Calculated properties

r2SCAN meta-GGA gives Cs2SbOF5 (space group I4mm) (remark: doubtful: two programs disagree under PBEsol) a volume of 22 Å3/atom. optB88-vdW predicts that orthorhombic Ta<sub>2</sub>HfAl<sub>9</sub> (space group #69) has a volume of 16 Å3/atom. r2SCAN meta-GGA gives trigonal germanium nitride (space group #159) (+1.2% uniaxial strain along [11-20]) a volume of 12 Å3/atom. In the lab, unstrained Sr2CuO3 (Immm) shows a volume of 14.54 Å³/atom (diffraction). SevenNet-0 (machine-learned potential) predicts that orthorhombic distrontium cuprate (space group #71) (+1.2% biaxial strain in the (001) plane) has a volume of 15 Å3/atom. DFT-LDA predicts that rhombohedral PbBi<sub>2</sub>O<sub>4</sub> (space group #166) has a volume of 19 Å3/atom. SevenNet-0 (machine-learned potential) predicts that trigonal In<sub>3</sub>NPAs (space group #156) (at 2 GPa) has a volume of 23 Å3/atom. PET-MAD-S 1.6 (machine-learned potential) predicts that tetragonal Sr<sub>3</sub>STe<sub>2</sub> (space group #139) has a volume of 34 Å3/atom. Experimentally, unstrained Pt3Ag (Pm-3m) has a volume of 14.83 Å³/atom (diffraction). EAM (force field) gives L12 Pt<sub>3</sub>Ag (space group #221) (+1.6% biaxial strain in the (001) plane) a volume of 15 Å3/atom. DFT (PBEsol) gives hexagonal BaCdOTe (space group #186) a volume of 27 Å3/atom. When unstrained GeTe (Fm-3m) is measured, the volume is 27.16 Å³/atom (diffraction). MACE-MPA-0 (machine-learned potential) predicts that rhombohedral germanium telluride (+1% uniaxial strain along [1-100]) has a volume of 29 Å3/atom. HISS predicts that rhombohedral Pb<sub>4</sub>SnS<sub>4</sub>Se (space group #166) has a volume of 26 Å3/atom. r2SCAN meta-GGA predicts that monoclinic MgHgS<sub>2</sub> (space group #12) has a volume of 24 Å3/atom. SevenNet-l3i5 (machine-learned potential) gives trigonal ScAl<sub>3</sub>N<sub>4</sub> (space group #156) (-3% biaxial strain in the (0001) plane) a volume of 11 Å3/atom. WC predicts that trigonal Ge<sub>5</sub>C (space group #156) has a volume of 20 Å3/atom. DFT-LDA predicts that rhombohedral ZrTi<sub>3</sub>S<sub>8</sub> (space group #166) has a volume of 19 Å3/atom. HSE06 hybrid DFT gives BaNi2Sn2O7 (space group I4/mmm) (remark: not the ground state) a volume of 12 Å3/atom. PET-OMat-S (machine-learned potential) predicts that tetragonal Ti<sub>4</sub>AgZn (space group #123) has a volume of 17 Å3/atom. PET-OMat-S+D3(BJ) (machine-learned potential) predicts that tetragonal Ga<sub>2</sub>AlP<sub>3</sub> (space group #119) (at 1.5 GPa) has a volume of 20 Å3/atom. DFT (PBEsol) predicts that tetragonal Sc<sub>3</sub>LiAl<sub>2</sub> (space group #123) has a volume of 19 Å3/atom. PBEsol0 predicts that rhombohedral Mg<sub>2</sub>GaBiO<sub>6</sub> (space group #146) has a volume of 11 Å3/atom. HSE06 hybrid DFT gives rhombohedral Be<sub>2</sub>Mg<sub>2</sub>Se<sub>3</sub>Te (space group #160) a volume of 23 Å3/atom. PET-MAD-S 1.6+D3(BJ) (machine-learned potential) gives monoclinic KRbMg<sub>3</sub>GeP<sub>4</sub> (space group #3) (-2.4% uniaxial strain along [001]) a volume of 24 Å3/atom. HSE06 hybrid DFT gives cubic YbNi<sub>4</sub>Cd (space group #216) (-1% biaxial strain in the (111) plane) a volume of 14 Å3/atom. PET-OMAD-S (machine-learned potential) gives tetragonal Ga<sub>2</sub>AlBN<sub>4</sub> (space group #111) (-0.75% biaxial strain in the (001) plane) a volume of 10 Å3/atom.